{"compound": "monoclinic Na5InSe4", "space_group": "P21/m, no. 11", "method": "vdW-DF-cx", "ΔE_f [eV per atom]": -1.06}
{"compound": "rhombohedral BiSbSeTe2", "space_group": "R3m, no. 160", "method": "PET-OMAD-S+D3(BJ) (machine-learned potential)", "ΔE_f [eV per atom]": -0.21}
{"compound": "monoclinic ordered Zn0.6Cd0.4S0.6Se0.4", "space_group": "Cm, no. 8", "method": "PET-OMat-S (machine-learned potential)", "ΔE_f [eV per atom]": -0.71}
{"compound": "cubic AlN", "space_group": "F-43m, no. 216", "expt.": "AlN (P63mc): formation enthalpy -318 kJ/mol, or -1.65 eV/atom (298 K, Kubaschewski thermochemical tables)", "method": "SevenNet-l3i5 (machine-learned potential)", "ΔE_f [eV per atom]": -1.44}
{"compound": "rhombohedral CoNiSi4", "space_group": "R-3m, no. 166", "method": "PBEsol", "remark": "doubtful: it includes the strain energy of another functional's geometry", "ΔE_f [eV per atom]": -0.54}
{"compound": "GaAlSb2", "space_group": "R3m", "method": "PBEsol", "ΔE_f [eV per atom]": -0.11}
{"compound": "trigonal LiAg2", "space_group": "P-3m1, no. 164", "method": "rSCAN", "remark": "doubtful: it includes the strain energy of another functional's geometry", "ΔE_f [eV per atom]": -0.09}
{"compound": "trigonal Si3Ge2Sn", "space_group": "P3m1, no. 156", "method": "PBE", "remark": "doubtful: it includes the strain energy of another functional's geometry", "ΔE_f [eV per atom]": 0.11}